* LaPoF (space group P63/mmc): r2SCAN V/N 25 Å^3/atom
* NbPt9Cu2 (space group P4/mmm): r2SCAN V/N 15 Å^3/atom
* Ti2MoGa2 (space group P4/mbm): r2SCAN V/N 16 Å^3/atom
* Rb6Mn2CrCl12 (space group I4/mmm): r²SCAN+U+rVV10 V/N 29 Å^3/atom
* C22H16F6N4O8S2U (space group P-1): r²SCAN+rVV10 V/N 11 Å^3/atom
* C8H4IO3Re (space group P212121): r²SCAN+rVV10 V/N 14 Å^3/atom
* NaAlSiS4 (space group Cmcm): r2SCAN V/N 22 Å^3/atom
* K2GaAsI6 (space group R3): r²SCAN+rVV10 V/N 39 Å^3/atom
* TiCo6P4 (space group P-6m2): r2SCAN V/N 11 Å^3/atom
* SrTeS3 (space group Pna21): r²SCAN+rVV10 V/N 27 Å^3/atom
* Y5IrCu4 (space group P4/mmm): r2SCAN V/N 21 Å^3/atom
* Zr3Tc (space group Immm): r2SCAN V/N 21 Å^3/atom
* Ni2Pt6Ge (space group C2/m): r2SCAN V/N 14 Å^3/atom
* KTiSnCl6 (space group C2/c): r²SCAN+U+rVV10 V/N 29 Å^3/atom
* PbZrS3 (space group Pnma): r2SCAN V/N 25 Å^3/atom; vs observed: volume = 23.63 Å³/atom (diffraction)
* C5H10Cl4N3O2P3 (space group P-1): r²SCAN+rVV10 V/N 13 Å^3/atom; vs observed: volume = 13.27 Å³/atom (120 K, diffraction)